Simulation summary

[r2SCAN meta-GGA] IrMnSn in No. 63: volume per atom = 17 Å3/atom; vs measured: IrMnSn (F-43m): volume = 19.69 Å³/atom (diffraction)
[DFT (PBEsol)] S₅TaTi₄ in No. 187: volume per atom = 14 Å3/atom